Calculated properties

At the mTASK level, MoFeIr2 (space group P4/mmm) (+2.4% uniaxial strain along [001], other dimensions held) shows a DOS near E_F (about ±0.2 eV) of 0.585 states/eV per atom and a mean Fermi speed of 4.581 10⁵ m/s.
According to MS1, Ga2Al4Sb5P (space group P3m1) has a heat of formation of -0.22 eV/atom.
At the HSE06+D3 level, Ga4S4TeSe (space group Cm) shows a mass density of 4.315 g/cm^3, an avg. NN distance r_NN of 2.340 Å, a unit-cell parameter a of 21.19 Å, a cell parameter along the b axis of 3.650 Å, a lattice parameter c of 6.127 Å and a β angle of the conventional unit cell of 94.81 degrees.
At the r2SCANh level, SrO2 (space group I4/mmm) shows a calculated minimum direct energy gap of 4.302 eV.
At the PET-MAD-S 1.6 (machine-learned potential) level, ScHf3C2Te2 (space group P-3m1) (P-3m1 order with 0% unlike pairs) shows an E − E(P3m1 ordering) of 7.191 meV per atom.
According to DFT (r2SCAN), FeAu9Zn2 (space group P4/mmm) has a net spin moment of 0.28 Bohr magnetons per atom.
According to SCAN, Mg7Sn (space group Fm-3m) (+1% biaxial strain in the (001) plane) has a DOS near E_F (about ±0.2 eV) of 0.372 states/eV per atom.
According to DFT (r2SCAN), anti-rutile Ti2N (-2.4% biaxial strain in the (100) plane) has a V/N of 12.0 Å³ per atom. As measured, unstrained Ti2N (P42/mnm) has a volume of 12.37 Å³/atom (diffraction).
At the PET-OMAD-S (machine-learned potential) level, Sc3RhPd2Ga3 (space group P-62m) shows a lowest optical-branch frequency at the BZ center (negative for an imaginary mode) of 98.93 cm⁻¹.
At the DFT (r2SCAN) level, Mg2AgF5 (space group Cmcm) (-1% biaxial strain in the (001) plane) shows an elastic strain energy of 1.056 meV per atom and a mean in-plane stress σ_∥ (positive = tensile) of -1.382 GPa.
At the r2SCAN+SOC level, rocksaline MgWN2 shows a conduction-band effective mass of 0.48 m₀.
At the r2SCAN+D3(BJ) level, BiTe2Cl4 (space group P-1) (on the lattice of BiTe2Br4) shows a calculated minimum direct energy gap of 1.422 eV.